DFT results

## Ge2SSe, sheet, +2% biaxial strain in its plane
GGA-PBE results
calculated minimum direct energy gap: 1.591 eV

## 2H-aluminium phosphide
PBE+D4 results
calculated minimum direct energy gap: 2.496 eV
experiment: AlP (F-43m): smallest direct gap 3.56 eV (300 K)

## h-boron nitride in P6_3/mmc, hexagonal, -2% uniaxial deformation along [11-20]
non-SCC DFTB+LJ (tight binding) results
calculated minimum direct energy gap: 3.429 eV
experiment: BN (hexagonal (layered), P63/mmc): smallest direct gap 6.42 eV (film, 300 K, photocurrent excitation spectroscopy)

## CdHgZnSe3 in Imm2
HSE06@PBE results
calculated minimum direct energy gap: 0.999 eV

## TaVO5 in Pnma, -3.6% biaxial strain in the (001) plane, other dimensions held
GGA-PBEsol results
calculated minimum direct energy gap: 2.109 eV

## zinc-blende gallium antimonide in F-43m, cubic, at 3 GPa
GW (G0W0 from PBE) results
calculated minimum direct energy gap: 1.055 eV
experiment: GaSb (F-43m) at ambient pressure: band gap 0.67 eV (298 K)

## tetragonal BTO
GW (G0W0 from PBE) results
calculated minimum direct energy gap: 3.660 eV
experiment: smallest direct gap 3.13 eV (tetragonal, single crystal, 298 K, from k^2 extrapolation, optical absorption edge)

## monoclinic ZnSnSi2O7 in C2, monoclinic
PBE0 results
calculated minimum direct energy gap: 5.679 eV

## Ru4Ge3Si in R3
GGA-PBEsol results
remark: doubtful: the gap is so narrow that the bands may be crossed or inverted
calculated minimum direct energy gap: 0.251 eV

## hexagonal WMoS4 in P-6m2, hexagonal
optB88-vdW results
calculated minimum direct energy gap: 1.463 eV
experiment: Mo0.5W0.5S2 (alloy, P63/mmc): smallest direct gap 1.86 eV (300 K, A exciton transition energy, exciton binding not added)

## orthorhombic GaAlPAs in Pmm2, orthorhombic, -2.4% axial strain along [010] at fixed cross-section
DFT-LDA results
calculated minimum direct energy gap: 1.084 eV

## orthorhombic MgCoGeO4 in Imma, orthorhombic, +1% (010) biaxial strain
HSE06 hybrid DFT results
calculated minimum direct energy gap: 3.560 eV
largest atomic spin magnetic moment: 2.507 μB

## orthorhombic In2GaP3 in Imm2, orthorhombic
GGA-PBEsol results
calculated minimum direct energy gap: 0.808 eV

## monoclinic Sc2GeHfO7 in Cm, monoclinic
HSE03 results
calculated minimum direct energy gap: 6.105 eV

## SbSBr in Pnma, +0.75% biaxial strain in the (001) plane
LDA (VWN) results
calculated minimum direct energy gap: 1.678 eV
experiment: unstrained SbSBr (Pnma): optical gap 2.2 eV (approximate, light absorption)

## rhombohedral Si3Ge3N8 in R3, rhombohedral
GGA-PBEsol results
calculated minimum direct energy gap: 2.904 eV

## monoclinic InGa3O6 in Cm, monoclinic, at 12 GPa
GGA-PBE results
calculated minimum direct energy gap: 2.212 eV
experiment: In0.5Ga1.5O3 (alloy, monoclinic beta-Ga2O3 type (dominant), C2/m): band gap 4.55 eV (film)

## hexagonal MoSSe in P-6m2, hexagonal, +1.6% biaxial strain parallel to (0001), zero out-of-plane strain
DFT-LDA results
calculated minimum direct energy gap: 0.709 eV

## tetragonal CdSnO2 in P4/nmm, tetragonal, at 0.5 GPa
r2SCAN+D3(BJ) results
calculated minimum direct energy gap: 1.323 eV

## orthorhombic tantala in Pmmn, orthorhombic, -1% (001) biaxial strain
HSE06@PBE results
calculated minimum direct energy gap: 4.851 eV
experiment: unstrained Ta2O5 (Amm2): band gap 4.0 eV (powder, diffuse reflectance)

## orthorhombic YInAlN3 in Imm2, orthorhombic, at 4 GPa
HSE06@PBE results
calculated minimum direct energy gap: 2.568 eV

## trigonal InGa2Al3P6 in P31m, trigonal
HSE06@PBE results
calculated minimum direct energy gap: 2.427 eV

## tetragonal Cd3Hg2Se5 in I-4m2, tetragonal
HSE06 hybrid DFT results
calculated minimum direct energy gap: 0.791 eV

## monoclinic Mg2Cd3SeTe4 in Cm, monoclinic, +3% uniaxial deformation along [010]
r2SCAN meta-GGA results
calculated minimum direct energy gap: 1.661 eV

## In2ClI in Amm2
GLLB-SC results
calculated minimum direct energy gap: 2.123 eV

## tetragonal PTO in P4mm, tetragonal, +1.6% biaxial strain parallel to (110), zero out-of-plane strain
GGA-PBEsol results
calculated minimum direct energy gap: 2.441 eV

## trigonal Zr4S3Se5 in P3m1, trigonal
HSE03 results
calculated minimum direct energy gap: 1.466 eV

## rhombohedral MgCdGeSiO6 in R3, rhombohedral
PBE0@PBE results
calculated minimum direct energy gap: 5.814 eV

## Sc2YLuO6 in P3m1
GGA-PBEsol results
calculated minimum direct energy gap: 4.118 eV

## trigonal GeSiC2 in P3m1, trigonal, +1.2% (11-20) biaxial strain
HSE06 hybrid DFT results
calculated minimum direct energy gap: 4.713 eV

## trigonal Mo2SeTe3 in P3m1, trigonal
GW (G0W0 from PBEsol) results
calculated minimum direct energy gap: 1.210 eV

## NaI in Fm-3m, +2.4% biaxial strain in the (110) plane, other dimensions held
HSE06@PBE results
calculated minimum direct energy gap: 4.455 eV
experiment: unstrained NaI (Fm-3m): band gap 5.9 eV (at an uncertain temperature)